According to r2SCAN meta-GGA, Pd₁₃Tl₃ (space group P4/mmm) (remark: the magnetic order is undecided) has a highest magnetic moment on any atom of 0.11 μB, a saturation magnetization of 0.02 T, an absolute value of the spin polarization at EF of 7 % and a ferromagnetic stabilization energy relative to the lowest competing magnetic order of 0.0 meV per magnetic atom.
According to r2SCAN+rVV10, the (100) surface plane of ZnInAlSe₄ (space group I4̄) has a semilocal IP of 6.75 eV and a semilocal electron affinity χ = E_vac − EC of 4.67 eV.
At the r2SCAN meta-GGA level, Pd₄Sn (space group I4/m) shows a formation energy per atom of -0.41 eV atom⁻¹.
At the r2SCAN meta-GGA level, Fe₄CoSi₅ (space group R3̄m) (remark: the magnetic order is undecided) shows a highest magnetic moment on any atom of 0.71 μB, a saturation magnetization of 0.16 T, an absolute value of the spin polarization at EF of 69 % and a ferromagnetic stabilization energy relative to the lowest competing magnetic order of 1 meV per magnetic atom.
At the PBEsol level, Si: silicon with 1 O and 3 H added, in charge state −1, structure a112f6 shows an energy relative to the initial configuration of -0.50 eV.
At the rev-vdW-DF2 level, PbTeO₃ (space group I4mm) shows a crystal density of 6.65 g/cc and a formation energy with respect to competing phases of 155 meV per atom. Experimentally, PbTeO3 (plumbotellurite) has a density of 7.16 g/cm³ (X-ray).
According to r2SCAN meta-GGA, AuMo₆S₈ (space group R3̄) has an atomic volume of 18.4 Å3/atom.
At the r2SCAN meta-GGA level, the (0001) surface plane of BaCuSb (space group P6₃/mmc) shows a surface energy σ of 0.83 J/m^2.
According to r2SCAN meta-GGA, CuSe (space group P3̄m1) has a magnetic moment of 0.00 Bohr magnetons per atom.
According to HSE06 hybrid DFT, PbO₂ (space group Fm3̄m) has a computed bandgap of 0.00 eV. Experiment gives PbO2 (β, P42/mnm) an optical gap of 1.7 eV.
At the HSE06 trap levels in a Markov noise model with charge-sheet steps level, three-coordinated fluorine in 4.6-nm-thick HfO₂ on top of 1.6-nm-thick SiO₂ with a dipole potential step of +0.2 V shows a common logarithm of the RTN level in µV of 2.55.
At the r2SCAN meta-GGA level, the (001) surface of DyRuSi (space group P4/nmm) shows a surface energy σ of 0.79 J/m^2.
According to r2SCAN+rVV10, AcAuH₂ (space group Fm3̄m) has a computed bandgap of 0.00 eV.
At the HSE06+D3 level, CdGa₂Se₂S₂ (space group P2₁) shows an atomic volume of 23.3 Å3/atom.
At the r2SCAN meta-GGA level, rhombohedral KNbO₃ shows a crystal density of 4.59 g/cc, a formation energy with respect to competing phases of -65 meV per atom and a cohesive energy of 5.94 eV atom⁻¹. Measurements on KNbO3 (orthorhombic, Amm2) find a density of 4.617 g/cm³.
At the r2SCAN meta-GGA level, Sr3Pd2As2 (space group Imm2) shows a formation energy per atom of -1.04 eV atom⁻¹.
At the r2SCAN meta-GGA level, Cs₂BeGeO₄ (space group F4̄3m) shows a computed bandgap of 5.09 eV.
At the r2SCAN meta-GGA level, Gd4RuP3 (space group Pm-3m) shows an atomic volume of 23.3 Å3/atom.
At the r2SCAN+rVV10 level, the (001) surface of Ti3Pt2Pb2 (space group I4/mmm) shows a surface energy σ of 0.37 J/m^2.
According to DFT (PBE), the (103) surface plane of tetragonal BaNi₂As₂ (without spin polarization) has a vacuum work function of 3.57 eV.
At the PBEsol level, Al2O3: α-Al2O3 with 1 C, 1 Mg and 2 H added, and 2 Al removed, in charge state +2, structure 19db26 shows an energy relative to the initial configuration of -7.51 eV.
According to HSE06 hybrid DFT, Y₂Te₃ (space group C2/m) has a computed minimum direct band gap of 1.90 eV, a crystal density of 5.32 g/cc and a formation energy with respect to competing phases of -105 meV per atom.
According to r2SCAN meta-GGA, La₂Pt₂Pb (space group P4/mbm) has a formation energy per atom of -1.16 eV atom⁻¹.
At the r2SCAN meta-GGA level, ScTcRuSb (space group F-43m) shows a magnetic moment of 0.00 Bohr magnetons per atom.
At the DFT (PBE) level, ZrN on 1.8 nm HfO2 and 0.7 nm SiO2, oxygen plane with 3 vacant, contact plane with 4 vacant shows a work of separation of 8.50 J/m^2.
At the r2SCAN meta-GGA level, YPt2TlP2 (space group P-3m1) shows a magnetic moment of 0.00 Bohr magnetons per atom.
According to HSE06 level and multiphonon plus radiative capture, with detailed balance, Hg-doped GaN has a DLTS signal peak temperature Tp of 562 K.
According to r2SCAN meta-GGA, Tm3Co11B4 (space group P6/mmm) has a crystal density of 9.58 g/cc, a formation energy with respect to competing phases of 29 meV per atom and an electronic density of states at the Fermi level N(EF) of 0.63 per eV per atom.
At the HSE06 hybrid DFT level, rhombohedral double perovskite Pb₂ScTaO₆ shows an atomic volume of 13.7 Å3/atom.
According to DFT (PBEsol), PbSO₄ (space group I4₁/a) has a crystal density of 6.39 g/cc. Experiment gives PbSO4 (orthorhombic, Pnma) a density of 6.34 g/cm³.
According to r2SCAN meta-GGA, GdO(OH) (space group P2₁/m) has a magnetic moment of 0.00 Bohr magnetons per atom.
According to r2SCAN meta-GGA, BaI2 (space group Fm-3m) has an atomic volume of 48.0 Å3/atom. In experiments on BaI2 (Pnma), the volume is 42.18 Å³/atom (diffraction).